First-principles data

Calculations on the (010) surface of GeV2O4F2 (Pnma) (outermost layer F, subsurface VO, from the bulk band edges) with r²SCAN+U yield an electron affinity χ of 5.5 eV.
With DFT-r2SCAN, we obtain for the (001) surface of Ba2Cu(PO4)2 (C2/m) (outermost layer O, subsurface O and Ba, from the bulk band edges) an electron affinity χ of 3.9 eV.
With r²SCAN+U, we obtain for the (100) surface of SrCoF5 (C2/c) (ending in F over F and SrCoF, from the bulk band edges) an electron affinity χ of 6.3 eV.
With DFT-HSE06, we obtain for the (11-20) surface of ZnZr(SO4)3 (R3c) (outermost layer 4 O, subsurface S and S, from the bulk band edges) an electron affinity χ of 4.8 eV.
Calculations on the (011) surface of SrCaYRuO6 (Pc) (outermost layer a half layer of Y, subsurface O, from the bulk band edges) with DFT-HSE06 yield an electron affinity χ of 1.0 eV.
With DFT-HSE06, we obtain for the (010) surface of In4As3P (Pmm2) (outermost layer InAs, subsurface InP, from the bulk band edges) an electron affinity χ of 4.6 eV.
With DFT-HSE06, we obtain for the (110) surface of Sr3Hf2O7 (Ccce) (ending in O (out of SrO2) over SrO (out of SrO2) and HfO, from the bulk band edges) an electron affinity χ of 0.8 eV.
Calculations on the (110) surface of Cu2Ga2Te3Se (C2) (outermost layer Cu, subsurface Te, from the bulk band edges) with r²SCAN+rVV10 yield an electron affinity χ of 4.2 eV.
Calculations on the (11-1) surface of CuTaO3 (C2/m) (ending in Cu over O, from the bulk band edges) with DFT-r2SCAN yield an electron affinity χ of 4.0 eV.
With DFT-HSE06, we obtain for the (10-11) surface of Ca4PtO6 (R-3c) (outermost layer O, subsurface 2 Ca, from the bulk band edges) an electron affinity χ of 0.2 eV.
With r²SCAN+U, we obtain for the (10-11) surface of O3-sodium chromite (R-3m) (outermost layer a half layer of Na, subsurface O, from the bulk band edges) an electron affinity χ of 0.4 eV.
With DFT-HSE06, we obtain for the (10-11) surface of Cu3VTe3S (R3m) (outermost layer a half layer of Cu, subsurface 2 Te, from the bulk band edges) an electron affinity χ of 3.3 eV.
With DFT-HSE06, we obtain for the (11-22) surface of BaCa(CO3)2 (P321) (ending in O over 2 O, O, O and CaC, from the bulk band edges) an electron affinity χ of 0.8 eV.
With r²SCAN+U, we obtain for the (011) surface of AgCoPO4 (P-1) (outermost layer 2 O, subsurface AgCoP, from the bulk band edges) an electron affinity χ of 4.4 eV.
Calculations on the (100) surface of MgHg3S4 (P-43m) (outermost layer a half layer of Hg, subsurface 2 S, from the bulk band edges) with DFT-HSE06 yield an electron affinity χ of 4.9 eV.
Calculations on the (110) surface of cubic perovskite strontium manganite (outermost layer a half layer of O, subsurface SrMnO, from the bulk band edges) with DFT-HSE06 yield an electron affinity χ of 5.4 eV.
With DFT-r2SCAN, we obtain for the (010) surface of LaP7 (P21/c) (outermost layer P, subsurface P, P and La, from the bulk band edges) an electron affinity χ of 3.9 eV.
Calculations on the (10-12) surface of Sr2CaO3 (P-3m1) (outermost layer Sr2CaO3, subsurface Sr2CaO3, from the bulk band edges) with DFT-HSE06 yield an electron affinity χ of -0.2 eV.
With DFT-HSE06, we obtain for the (100) surface of GaAl3N4 (Pmn21) (ending in GaAlN2 over Al2N2, from the bulk band edges) an electron affinity χ of 1.8 eV.
Calculations on the (100) surface of Ba2ZnMoO6 (Fm-3m) (ending in half a plane of Ba over O, from the bulk band edges) with DFT-r2SCAN yield an electron affinity χ of 1.7 eV.
Calculations on the (001) surface of AgPtTeO6 (C2/c) (outermost layer a half layer of Ag, subsurface 3 O, from the bulk band edges) with DFT-HSE06 yield an electron affinity χ of 5.8 eV.
Calculations on the (001) surface of C28H28Cu2I2N6S2 (P-1) (ending in H (out of HS) over C, H, half a plane of H, C (out of CH2) and NI, from the bulk band edges) with DFT-HSE06 yield an electron affinity χ of 3.2 eV.
With r²SCAN+U, we obtain for the (110) surface of Ba2ZrVO6 (I4/mmm) (outermost layer ZrVO4, subsurface Ba2O2, from the bulk band edges) an electron affinity χ of 4.4 eV.
Calculations on the (100) surface of B-type scandium oxide (outermost layer a half layer of O, subsurface ScO, from the bulk band edges) with DFT-r2SCAN yield an electron affinity χ of 3.0 eV.
With DFT-HSE06, we obtain for the (40-1) surface of aluminum tantalate (AlTaO4) (C2/m) (outermost layer 2 O, subsurface Ta, from the bulk band edges) an electron affinity χ of 2.7 eV.
Calculations on the (100) surface of strontium magnesium tungstate (Sr2MgWO6) (Fm-3m) (outermost layer Sr2O2, subsurface MgWO4, from the bulk band edges) with DFT-HSE06 yield an electron affinity χ of 1.2 eV.
Calculations on the (100) surface of Cu2ZnSiSe2S2 (C2) (outermost layer a half layer of Cu, subsurface SeS, from the bulk band edges) with DFT-r2SCAN yield an electron affinity χ of 3.5 eV.
With DFT-HSE06, we obtain for the (010) surface of ZrNbO4 (C2/m) (outermost layer ZrNbO4, subsurface ZrNbO4, from the bulk band edges) an electron affinity χ of 3.4 eV.
With DFT-HSE06, we obtain for the (103) surface of Sr3Sc2O6 (I4/mmm) (outermost layer Sr, subsurface 2 O, from the bulk band edges) an electron affinity χ of 0.1 eV.
With r²SCAN+rVV10, we obtain for the (010) surface of C12H12CdI2N6 (P-1) (ending in H over C and NH2, from the bulk band edges) an electron affinity χ of 3.5 eV.
With DFT-HSE06, we obtain for the (0001) surface of beta-indium monoselenide (outermost layer Se, subsurface In, from the bulk band edges) an electron affinity χ of 4.5 eV. In the lab, InSe (layered, R3m) shows an electron affinity of 4.45 eV (few layers).
Calculations on the (10-1) surface of BiTa3O9 (P21/m) (ending in Bi over 2 O, from the bulk band edges) with DFT-HSE06 yield an electron affinity χ of 2.9 eV.